First-principles data

| compound | symmetry | method | remark | highest zone-center phonon frequency [cm-1] | measured |
|---|---|---|---|---|---|
| La3InO6 | Cmc21 | r2SCAN meta-GGA | without LO-TO splitting | 583 | - |
| Zn3W2O9 | P21/m | HSE06 hybrid DFT | without LO-TO splitting | 1030 | - |
| Cs3Sb2Cl9 | Pnma | r²SCAN+rVV10 | without LO-TO splitting | 305 | highest zone-centre phonon 315 cm⁻¹ (orthorhombic beta phase, single crystal, 300 K, Raman spectroscopy) |
| InAlO3 | C2/m | HSE06 hybrid DFT | without LO-TO splitting | 801 | - |